Simulation summary

Crystal  Space group  Case  measured  Method  Remark  Result
Hf3S7SeZr  P3m1, #156  I(S) defect (site 1 of 7), 1 in 28  -  LDA  doubtful  cell spin magnetic moment 0.002 μ_B; largest local spin magnetic moment μ_spin 0.000 μ_B
BaLaNiO6Ru  I-4, #82  Cr(Ru) defect, 1 in 4  -  r²SCAN  -  unit cell dimension a 5.570 angstrom; lattice constant c 7.959 angstrom; average nearest-neighbor distance at the 6-coordinate dopant site 1.892 angstrom; volume change per atom -1.176 %
PbSb2O6-type manganese antimonate  -  (11-20) face, 5.2 Å film  MnSb2O6 (P321): band gap = 1.78 eV (nanostructure, photoacoustic spectroscopy)  HSE12s  doubtful: the cell's symmetry or starting geometry may have kept it from a lower structure  computed bandgap energy 1.11 eV
AlIn4N5  I-4m2, #119  (100) face, 5.1 Å film  -  MACE-MPA-0 (machine-learned potential)  doubtful: the cells may differ in a second way, such as a distortion that only some of them made, so their differences needn't come from the stated change  surface energy γ 1.49 J m-2
Co5Ir2PtRu2  C2/m, #12  -  -  PBEsol  -  heat of formation 0.10 eV per atom
Cu4MgY  F-43m, #216  Ni(Cu) defect, 1 in 16  -  r²SCAN+rVV10  -  average DOS within approximately ±0.4 eV of the Fermi level 0.474 states/eV per atom
Mo4YZr  F-43m, #216  neutral v(Y) defect, 24-atom cell, from the pure elements  -  SevenNet-l3i5 (machine-learned potential)  -  ΔEf 3.44 eV
IrSn2  Fm-3m, #225  Bi(Sn) defect, 1 in 16  -  HSE06  -  substitution energy E_sub 0.64 eV
Ca3GeNi7Si  R3m, #160  -  -  MACE-MPA-0 (machine-learned potential)  -  polycrystalline transverse sound velocity 2.733 km s⁻¹; ΘD (elastic) 365.9 K
In3Ga3P2Sb4  C222  -  -  MACE-MPA-0+D3(BJ) (machine-learned potential)  -  heat of formation -0.11 eV per atom
HfIn2Pd12Zr  I4/mmm, #139  -  -  HSE06  -  computed bandgap energy 0.00 eV
Ag3AuPd4V4  C2, #5  -  -  PET-OMat-S (machine-learned potential)  -  B0 139 GPa
C5Si3TaTi  P3m1, #156  neutral v(C) defect (site 1 of 5), 40-atom cell, from the pure elements  -  WC  doubtful: it includes the strain energy of another functional's geometry  ΔEf 0.96 eV
Co4PtNi2  R3m  -  -  EAM (force field)  -  cell volume per atom 11.7 Å³ per atom
AlAs4BGa4Sb2  Cm, #8  -  -  HSE06  -  polycrystalline transverse sound velocity 3.055 km s⁻¹; ΘD (elastic) 354.3 K
tetragonal Ge3Ru2  -  -  volume = 14.76 Å³/atom (diffraction)  PET-MAD-S 1.6 (machine-learned potential)  -  cell volume per atom 15.3 Å³ per atom
AlCoLiTa  F-43m, #216  neutral v(Al) defect, 32-atom cell  -  r²SCAN  -  average outward displacement of the defect's nearest neighbors -0.039 angstrom; largest host-atom relaxation distance 0.126 angstrom
AgCu2SSe3Ta  Cm, #8  -  -  AM05  doubtful: it includes the strain energy of another functional's geometry  Ag3TaSSe3–Cu3TaSSe3 mixing energy (R3m endmembers as reference) -7.130 meV per atom
IrLa2Ni4Sb3  P-4m2, #115  neutral v(Ni) defect (site 1 of 3), 30-atom cell  -  HISS  -  average DOS within approximately ±0.4 eV of the Fermi level 0.575 states/eV per atom
CMgTi3  Pm-3m, #221  In(Mg) defect, 1 in 8  -  HSE06  -  average DOS within approximately ±0.4 eV of the Fermi level 0.425 states/eV per atom
GdFeO3-type bismuth manganite  -  (001) face, 8.1 Å film  -  HSE06  -  magnetic moment 0.80 Bohr magnetons per atom
K2Li2S4Th  C2/m, #12  (010) face, 8.2 Å film  -  PET-MAD-S 1.6 (machine-learned potential)  -  surface energy γ 0.79 J m-2
ε-indium(III) sulfide  -  Ga(In) defect, 1 in 12  undoped In2S3 (beta, tetragonal, I41/amd): band gap = 2.0 eV (single crystal, optical absorption)  HSE06  -  computed largest energy gap near the Fermi level 1.429 eV; computed occupied-unoccupied gap 1.429 eV
FeSb5Zr10  C2, #5  -  -  HSE06  -  average DOS within approximately ±0.4 eV of the Fermi level 0.543 states/eV per atom; largest local spin magnetic moment μ_spin 3.161 μ_B